First-principles data

1. Gd2Cl3 [C2/m]: r²SCAN+rVV10 volume 26.6 Å³/atom; vs measured: volume = 26.74 Å³/atom (diffraction)
2. NaAcTi2O6 [Fm-3m]: r2SCAN volume 11.9 Å³/atom
3. Ag<sub>3</sub>Cl<sub>6</sub>Y [R3]: r²SCAN+rVV10 volume 24.4 Å³/atom
4. KScTi2O6 [Amm2]: r2SCAN volume 13.9 Å³/atom
5. KNaFeO(PO4) [P21/m]: r2SCAN volume 15.9 Å³/atom
6. FeCuBe4 [F-43m]: r2SCAN volume 8.9 Å³/atom
7. AuK<sub>5</sub>Sb<sub>2</sub> [R-3m]: r²SCAN+rVV10 volume 35.8 Å³/atom
8. Ca<sub>4</sub>S<sub>3</sub>Se [Cmmm]: r2SCAN volume 23.8 Å³/atom
9. F<sub>6</sub>MnRu [R-3]: r2SCAN volume 12.9 Å³/atom
10. Sr5Ge3 [I4/mcm]: r2SCAN volume 32.9 Å³/atom; vs measured: volume = 32.61 Å³/atom (298 K, diffraction)
11. H<sub>2</sub>IO<sub>2</sub>Y [P2<sub>1</sub>/m]: r²SCAN+rVV10 volume 14.2 Å³/atom
12. chalcopyrite lithium indium ditelluride [I-42d]: HSEsol volume 32.1 Å³/atom
13. IInS<sub>3</sub>Ta [Pc]: r²SCAN+rVV10 volume 27.9 Å³/atom
14. Co<sub>3</sub>MnO<sub>6</sub> [R3]: r²SCAN+U volume 9.1 Å³/atom
15. B<sub>6</sub>CrTaTi [P-6m2]: r2SCAN volume 8.6 Å³/atom
16. KMn<sub>2</sub>NaO<sub>4</sub> [C2/m]: r²SCAN+U+rVV10 volume 11.7 Å³/atom
17. barium manganate(VI) (BaMnO<sub>4</sub>) [Pnma]: r2SCAN volume 15.1 Å³/atom; vs measured: volume = 15.10 Å³/atom (diffraction)
18. BeO<sub>2</sub>Sr [I-42d]: PBE volume 11.5 Å³/atom
19. Ti4TaSi3 [I4/mcm]: PBE volume 15.6 Å³/atom
20. FeKMnP<sub>2</sub> [P4<sub>2</sub>/mmc]: r²SCAN+rVV10 volume 20.3 Å³/atom
21. Ac<sub>2</sub>AsBi [R-3m]: r²SCAN+rVV10 volume 36.5 Å³/atom
22. CuH<sub>4</sub>Mn<sub>2</sub>O<sub>10</sub>Sn<sub>2</sub> [P2<sub>1</sub>/c]: PBE0 volume 9.2 Å³/atom
23. Ru8B7P [Amm2]: r2SCAN volume 10.5 Å³/atom
24. iron cyanamide (FeCN<sub>2</sub>) [P6<sub>3</sub>/mmc]: PBE volume 10.2 Å³/atom; vs measured: volume = 10.87 Å³/atom (293 K, diffraction)
25. Na2ZrSe3 [P63/mcm]: PBE volume 25.1 Å³/atom; vs measured: Na2ZrSe3 (C2/m): volume = 23.81 Å³/atom (diffraction)
26. AsLa<sub>3</sub>Tl [P6<sub>3</sub>/mmc]: r2SCAN volume 30.8 Å³/atom
27. As<sub>2</sub>KNiV [P4/nmm]: r2SCAN volume 21.4 Å³/atom
28. AgBiPb<sub>2</sub>Se<sub>4</sub> [Cmmm]: r²SCAN+rVV10 volume 26.8 Å³/atom
29. 2H-lanthanum(II) bromide [P6<sub>3</sub>/mmc]: r²SCAN+rVV10 volume 33.8 Å³/atom; vs measured: volume = 33.71 Å³/atom (diffraction)
30. 2-manganese tetraphosphide [P-1]: PBE volume 14.7 Å³/atom; vs measured: volume = 14.61 Å³/atom (diffraction)
31. GeMn<sub>3</sub>N [Cmcm]: PBE volume 11.3 Å³/atom
32. I<sub>4</sub>S<sub>2</sub>Se<sub>8</sub> [P1]: r²SCAN+rVV10 volume 32.5 Å³/atom